Computed values

Rh2S3 [Pbcn]; r2SCAN; volume 15.8 Å^3/atom [measured: volume = 15.54 Å³/atom (diffraction)]
monoclinic VBO3 [C2/c]; PBE; volume 8.2 Å^3/atom [measured: VBO3 (R-3c): volume = 8.64 Å³/atom (diffraction)]
tetragonal Ta3Os5B2 (tantalum osmium boride) [P4/mbm]; PBE; volume 13.7 Å^3/atom
triclinic Cs2Rh2F13 (cesium rhodium fluoride) [P-1]; r2SCAN; volume 17.0 Å^3/atom
hexagonal Th2Ni2I (thorium nickel iodide) [P63/mmc]; r²SCAN+rVV10; volume 25.2 Å^3/atom
AcAuNb2O7 [P4/mmm]; r2SCAN; volume 16.9 Å^3/atom
hexagonal VCrGaC (vanadium chromium gallium carbide) [P63mc]; r2SCAN; volume 11.7 Å^3/atom
cubic intermetallic LiYScIr [F-43m]; r2SCAN; volume 19.2 Å^3/atom
monoclinic Tl2HgO2 (thallium mercury oxide) [C2/m]; r²SCAN+rVV10; volume 20.9 Å^3/atom
tetragonal CrTi2O6 (chromium titanium oxide) [P42/mnm]; r²SCAN+U; volume 10.1 Å^3/atom
tetragonal Fe4GaN5 (iron gallium nitride) [I-4]; r2SCAN; volume 11.2 Å^3/atom
trigonal Lu2ThO4F2 [P-3m1]; r2SCAN; volume 13.3 Å^3/atom
Pa2Ru2Sn [I41/amd]; r2SCAN; volume 21.7 Å^3/atom
rhombohedral Th3N4 (thorium nitride) [R-3m]; r2SCAN; volume 17.0 Å^3/atom [measured: volume = 16.96 Å³/atom (diffraction)]
monoclinic Ca2La2InI5 (calcium lanthanum indium iodide) [C2/m]; optB86b-vdW; volume 39.1 Å^3/atom
trigonal Li2Al3O5 (lithium aluminum oxide) [P-3m1]; r2SCAN; volume 8.4 Å^3/atom